Simulation summary

Mn₃SiB (#221) by DFT-r2SCAN -> volume 13 Å³ per atom
Ba2Ti5O9 (P4/mmm) by DFT-r2SCAN -> volume 12 Å³ per atom
NaFeAlH₆ (#216) by DFT-r2SCAN -> volume 8 Å³ per atom
La₃B₂ (#127), treated as non-magnetic by DFT-r2SCAN -> volume 24 Å³ per atom
PtGeO3 (Pnma) by DFT-r2SCAN -> volume 12 Å³ per atom
Ga₅C₄ (#14) by DFT-r2SCAN -> volume 16 Å³ per atom
Zn₂Ga₃Ge₅ (#13) by DFT-r2SCAN -> volume 20 Å³ per atom
Sn5Te4 (P-31m) by r2SCAN+rVV10 -> volume 31 Å³ per atom
Zr₂GeN₄ (#74) by DFT-r2SCAN -> volume 12 Å³ per atom
FeCuSb (R3m) by DFT-r2SCAN -> volume 18 Å³ per atom
CoNi₂Zn₂P₂S₂ (#38) by r2SCAN+rVV10 -> volume 15 Å³ per atom
AlHTe (#12) by r2SCAN+rVV10 -> volume 21 Å³ per atom
Sc₅C₂ (#12) by DFT-r2SCAN -> volume 19 Å³ per atom
Mo₄Ir₅Ge (#14) by DFT-r2SCAN -> volume 15 Å³ per atom
Ti₂Sb (#139) by DFT-r2SCAN -> volume 19 Å³ per atom
Au2TaF3 (Pm) by DFT-r2SCAN -> volume 17 Å³ per atom
Fe6Pd (Pmmm) by DFT-r2SCAN -> volume 12 Å³ per atom
MoCoP₄ (#18) by r2SCAN+rVV10 -> volume 14 Å³ per atom
Be2SiON2 (P63mc) by DFT-r2SCAN -> volume 8 Å³ per atom
Ta₃N₂ (#167) by DFT-r2SCAN -> volume 12 Å³ per atom
AgPtAuO2 (P2/m) by DFT-r2SCAN -> volume 14 Å³ per atom
LaCoGe (#129), treated as non-magnetic by DFT-r2SCAN -> volume 21 Å³ per atom; vs measured: LaCoGe (P4/nmm): volume = 20.60 Å³/atom (diffraction)
Be2ZnP2 (P-4m2) by DFT-r2SCAN -> volume 15 Å³ per atom
Ti₂VTeSe₄ (#1) by r2SCAN+rVV10 -> volume 22 Å³ per atom